DFT results

- AuIn in #62, +2.4% [100] uniaxial strain: r2SCAN meta-GGA longest distance from Au to its first shell of neighbours 2.950 Å, mean transverse strain -1.003 %
- skippenite (Bi2Se2Te), +4.5% (11-20) biaxial strain, out-of-plane dimension fixed: vdW-DF-cx hole mass (harmonic mean over directions) 0.658 m_e
- Fe2Co3PtNi2 in #25: MACE-MPA-0 (machine-learned potential) volume 12.0 Å³ per atom
- FeCo3 in P63/mmc: EAM (force field) volume 11.2 Å³ per atom
- Bi2Ge3O9 in #176, biaxially strained by -3.6% in the (11-20) plane: r2SCAN0 calculated band gap 5.49 eV
- V3Rh2 in C2/c: r2SCAN meta-GGA volume 13.5 Å³ per atom
- Cu2Hf3Si4 in C2/m: PET-OMat-S (machine-learned potential) volume 15.5 Å³ per atom
- Si4H8N2S2 in #15: r2SCAN+rVV10 volume 13.8 Å³ per atom
- gamma-tellurium dioxide in #19: SG4 hole mass (harmonic mean over directions) 3.223 m_e, median energy of the optical transitions 5.972 eV
- cabriite (Pd2CuSn): r2SCAN meta-GGA density 10.61 g/cm³, mean distance to the nearest neighbour 2.746 Å, lattice constant a 3.953 Å, lattice constant b 7.863 Å, lattice constant c 7.960 Å, shortest distance from Pd to another atom 2.675 Å [lab value: density 11.1 g/cm³ (cabriite, directly measured, natural mineral), a = 3.94 Å (X-ray powder diffraction, on the paper's own axes)]
- Mn2IrO4 in #10: r2SCAN meta-GGA lattice constant a 5.071 Å, lattice constant b 3.038 Å, lattice constant c 5.367 Å, density 7.800 g/cm³, mean distance to the nearest neighbour 2.055 Å, β of the conventional cell 109.5 °
- ScHfNO2 in #24: r2SCAN meta-GGA energy of formation -3.06 eV per atom
- Pd2NiPtGe2 in #115: WC density of states within about 0.2 eV of the Fermi level 0.193 states/eV per atom
- KLiZn3O4 in Cm, +1% biaxial strain in the (001) plane: SG4 calculated band gap 1.58 eV
- Zn2B2SiO7 in #113: SCAN (remark: doubtful: it includes the strain energy of another functional's geometry) energy of formation -2.36 eV per atom
- HfTaV2Ge2 in #99: LAK volume 16.3 Å³ per atom